Computed values

Calculations on Tb2Zr2O7 in Fd-3m with hybrid DFT (HSE06) yield an average volume per atom of 13.1 Å³ per atom.

With DFT (r2SCAN), we obtain for TiP-type zirconium monoarsenide an average volume per atom of 20.5 Å³ per atom. As measured, it has a volume of 20.16 Å³/atom (diffraction).

Calculations on ordered Ca2Hf0.5Ti0.5O4 in Pnnm, orthorhombic with hybrid DFT (HSE06) yield an average volume per atom of 12.6 Å³ per atom.

Calculations on yttrium borate in Pnma, orthorhombic with DFT (r2SCAN) yield an average volume per atom of 12.0 Å³ per atom. In the lab, YBO3 (Cmcm) shows a volume of 10.89 Å³/atom (diffraction).

With r2SCAN+rVV10, we obtain for NbMoSe4 in Pmmn an average volume per atom of 21.5 Å³ per atom.

Calculations on Sr2CdAs2 in Cmc21 with r2SCAN+rVV10 yield an average volume per atom of 28.5 Å³ per atom. Experiment gives it a volume of 28.52 Å³/atom (150 K, diffraction).

Calculations on Ag2Te4O11 in P-1, triclinic with DFT (r2SCAN) yield an average volume per atom of 13.2 Å³ per atom.

With DFT (r2SCAN), we obtain for VNiB in Pnma an average volume per atom of 9.4 Å³ per atom.

With DFT (r2SCAN), we obtain for CoNiTe2 in P-3m1, trigonal an average volume per atom of 18.6 Å³ per atom.

With r2SCAN+rVV10, we obtain for WBaO3 in Pm-3m, cubic an average volume per atom of 13.2 Å³ per atom.

Calculations on Cr7AuN16 in Amm2, orthorhombic with DFT (r2SCAN) yield an average volume per atom of 8.9 Å³ per atom.

With optB86b-vdW, we obtain for ScSe2S in Cmcm, orthorhombic an average volume per atom of 20.1 Å³ per atom.

Calculations on scandium oxyiodide in C2/m, monoclinic with r2SCAN+rVV10 yield an average volume per atom of 22.3 Å³ per atom.

Calculations on ordered AgGa0.875Al0.125O2 in C2/m, monoclinic with r2SCANh yield an average volume per atom of 11.8 Å³ per atom.

Calculations on Hf5N2 in C2/c with DFT (LDA) yield an average volume per atom of 15.7 Å³ per atom.

With DFT (r2SCAN), we obtain for YWN2 in P-1 an average volume per atom of 11.8 Å³ per atom.

With DFT (r2SCAN), we obtain for BaMgSiO4 in P63 an average volume per atom of 15.1 Å³ per atom.

With r2SCAN+rVV10, we obtain for Hf3ZrO in Cm an average volume per atom of 18.4 Å³ per atom.

With optB86b-vdW, we obtain for Hf2AsTe2 in R-3m, rhombohedral an average volume per atom of 25.4 Å³ per atom.

With DFT (r2SCAN), we obtain for Sn3Ba4O10 in I4/mmm, tetragonal (spin-restricted) an average volume per atom of 15.1 Å³ per atom.

With DFT (r2SCAN), we obtain for Hg2Zr in I4/mmm, tetragonal an average volume per atom of 21.4 Å³ per atom.

With r2SCAN+rVV10, we obtain for BiTl2Te3 in Immm, orthorhombic an average volume per atom of 33.3 Å³ per atom.

With HSE06+D3, we obtain for GaMg2CuTe4 in I-42m, tetragonal an average volume per atom of 29.1 Å³ per atom.

With DFT (r2SCAN), we obtain for LiYNi2Ge2 in Pmc21 an average volume per atom of 15.7 Å³ per atom.

With DFT (r2SCAN), we obtain for Nb5Ge3B in P63/mcm, hexagonal an average volume per atom of 15.4 Å³ per atom.

Calculations on NaLa3GeMo3O16 in P-4, tetragonal with hybrid DFT (HSE06) yield an average volume per atom of 13.8 Å³ per atom.

Calculations on ordered Sr0.25Ca0.75TiO3 in Pm, monoclinic with DFT (r2SCAN) yield an average volume per atom of 11.4 Å³ per atom.

With DFT (r2SCAN), we obtain for Y2Mo2C3 in C2/m an average volume per atom of 14.8 Å³ per atom.

With DFT (r2SCAN), we obtain for CuPdSr in Pnma, orthorhombic an average volume per atom of 21.2 Å³ per atom.

Calculations on Zn7CrHf8F48 in C2/m with PBE0 yield an average volume per atom of 16.4 Å³ per atom.

With DFT (r2SCAN), we obtain for Pt5ScSi in P4/mmm, tetragonal an average volume per atom of 15.7 Å³ per atom.

Calculations on Ga27As25N2 in P1, triclinic with hybrid DFT (HSE06) yield an average volume per atom of 21.8 Å³ per atom.